crystal & symmetry & case & functional & remark & result & lab value \\
\hline
SrCd2Sb2 & P-3m1 & on the lattice of BaCd2Sb2 & GGA-PBE & doubtful & density of states within about 0.2 eV of the Fermi level 0.038 states/eV per atom & - \\
Lu2Ge2O7 & Fd-3m, #227 & in the unit cell of Lu2Zr2O7 & GGA-PBEsol & - & mean distance to the nearest neighbour 2.068 Å; mean distance from the Ge site to its 6 nearest neighbours 2.003 Å & - \\
Y2ScInN4 & R-3m, #166 & - & MACE-MPA-0 (machine-learned potential) & without LO-TO splitting & highest zone-center phonon frequency 550 cm-1 & - \\
SnGe & P6_3mc, #186 & - & r²SCAN & - & shear modulus (Hill average) 35.35 GPa; Young's modulus (Hill average) 87.40 GPa; elastic constant C11 106.6 GPa; elastic constant C12 32.80 GPa; elastic constant C13 23.59 GPa; elastic constant C33 124.1 GPa & - \\
LuAlN2 & P4/mmm & - & PBE0@PBE & - & computed smallest direct gap 2.563 eV & - \\
InGaO3 & R3c, #161 & +1% biaxial strain parallel to (10-10) & HSE06@PBE & - & computed smallest direct gap 3.238 eV & unstrained InGaO3 (β-Ga2O3 type, C2/m): band gap 3.3 eV (approximate) \\
MoReTe4 & P-6m2, #187 & - & GGA-PBEsol & - & net magnetic moment 0.01 μB/atom & - \\
In5AlP5As & P3m1, #156 & uniaxial ε_[1-100] = +2.4%, ε_⊥ = 0 & GGA-PBEsol & doubtful: the gap is so narrow that the bands may be inverted & mean electron effective mass 0.04 m_e & - \\
Ta2O5 & Cmmm, #65 & - & MACE-MPA-0+D3(BJ) (machine-learned potential) & - & formation energy -3.02 eV/atom & Ta2O5 (phase not stated): formation enthalpy -488.8 kcal/mol (298 K, combustion calorimetry) \\
Sn2PbSi & R3m, #160 & in the unit cell of Sn2GeSi & GGA-PBEsol & - & density of states within about 0.2 eV of the Fermi level 0.088 states/eV per atom & - \\
NaW2O4 & Fd-3m & - & GGA-PBEsol & - & formation energy -1.46 eV/atom & - \\
SnGeO4 & I-4m2, #119 & - & PET-OMAD-S (machine-learned potential) & - & volume 12.1 Å³/atom & - \\
beta-FeB & Pnma & spins ferromagnetic & r²SCAN & - & density of states within about 0.2 eV of the Fermi level 0.575 states/eV per atom; spin polarisation near the Fermi level -41.83 %; largest spin moment on one atom 2.046 μB & FeB (Pnma): ordered moment 1.1 μB (for Fe, 4 K, magnetisation) \\
GeWO5 & Amm2, #38 & - & RPBE & - & density of states within about 0.2 eV of the Fermi level 0.123 states/eV per atom & - \\
half-Heusler ScNiBi & - & - & PBEsol+U & - & longitudinal speed of sound in a polycrystal 4.454 km/s; transverse speed of sound in a polycrystal 2.536 km/s; elastic Debye temperature 314.0 K & - \\
LiCo2S2O2 & Cm, #8 & +2.4% biaxial (001) strain at constant perpendicular cell length & GGA-PBEsol & - & mean distance to the nearest neighbour 1.984 Å; shortest distance from S to its first shell of neighbours 2.190 Å; longest distance from S to its first shell of neighbours 2.442 Å & - \\